Simulation summary

ICl$_{2}$ in P1, triclinic by r²SCAN+rVV10 => volume 34 Å³/atom
MnFeRh$_{4}$Al$_{2}$ in P4/mmm, tetragonal by r2SCAN => volume 13 Å³/atom
Fe$_{5}$Ge$_{3}$ in C2/c, monoclinic by r2SCAN => volume 13 Å³/atom
Pt$_{3}$Ga$_{5}$Ge in C2/c, monoclinic by r2SCAN => volume 18 Å³/atom
Rb$_{3}$AuS$_{2}$ in R$\bar{3}$c, rhombohedral by r²SCAN+rVV10 => volume 35 Å³/atom
Ba$_{8}$RhCuAu$_{2}$ in P2/m, monoclinic by r2SCAN => volume 47 Å³/atom
KCu3O(SO4)2Cl in Pnma by r2SCAN => volume 14 Å³/atom; vs experiment: KCu3O(SO4)2Cl (Pna21): volume = 13.70 Å³/atom (diffraction)
Pt$_{3}$As$_{2}$ in Ibam, orthorhombic by r2SCAN => volume 17 Å³/atom